{"formula": "Pb4SnS3Se2", "sg": "I4/mmm", "case": "+3.6% biaxial strain parallel to (110), zero out-of-plane strain", "xc": "DFT-PBEsol", "ΔE vs. the undeformed cell [meV atom⁻¹]": 27.93, "mean biaxial stress (tension positive) [GPa]": 4.225}
{"formula": "B7N5P2", "sg": "R3m", "case": "+0.75% biaxial strain parallel to (11-20)", "xc": "DFT-PBEsol", "density of states N(E) averaged over approximately EF ± 0.4 eV [states/eV per atom]": 0.073, "ΔE vs. the undeformed cell [meV atom⁻¹]": 1.780, "mean biaxial stress (tension positive) [GPa]": 5.338}
{"formula": "BaTiSe3", "sg": "I4/mcm", "xc": "PBEsol+DMFT", "maximum dynamically screened moment of a d shell in the paramagnetic state [μB]": 0.000, "maximum instantaneous local moment of a d shell [μB]": 1.485}
{"formula": "Li4HF3", "sg": "Pm-3m", "case": "-1.5% uniaxial strain along [111]", "xc": "DFT-HSE06", "a [Å]": 3.998, "calculated density [g/cm³]": 2.229, "average nearest-neighbor distance ⟨dNN⟩ [Å]": 1.999, "shortest Li–neighbor distance in the first coordination shell [Å]": 1.999, "longest Li bond length in the first coordination shell [Å]": 1.999, "average transverse strain [%]": 0.207}
{"formula": "HfMoS2Te2", "sg": "P3m1", "xc": "r2SCAN+D3(BJ)", "calculated band gap Eg [eV]": 0.00}
{"formula": "FeCo6Sb", "sg": "P4/mmm", "xc": "PET-OMat-S (machine-learned potential)", "mean atomic volume [A^3/atom]": 11.9}
{"formula": "YSc2GaN4", "sg": "P1", "case": "P1 ordering, 54% unlike pairs", "xc": "TM", "calculated band gap Eg [eV]": 0.63}
{"formula": "Zn2SiSe4", "sg": "Fd-3m", "case": "on the lattice of Ni2SiSe4", "xc": "DFT-HSE06", "calculated smallest valence-to-conduction band gap at the same k-point [eV]": 0.837}
{"formula": "Ni2CuAl5", "sg": "Imm2", "case": "at the lattice parameters of Ni2AgAl5", "xc": "DFT-HSE06", "density of states N(E) averaged over approximately EF ± 0.2 eV [states/eV per atom]": 0.319}
{"formula": "CaCoOS", "sg": "Cmc21", "xc": "mTASK", "largest atomic spin magnetic moment [μB]": 2.536, "expt.": "CaCoOS (P63mc): ordered moment = 2.72 μB (for Co, 8 K, neutron powder diffraction)"}
{"formula": "MgInSnSb", "sg": "P4mm", "xc": "TM", "ΔHf [eV per atom]": -0.10}
{"formula": "Mg4Zn3O7", "sg": "R-3m", "xc": "DFT (LDA)", "harmonic mean of the directional hole effective masses [mₑ]": 1.160}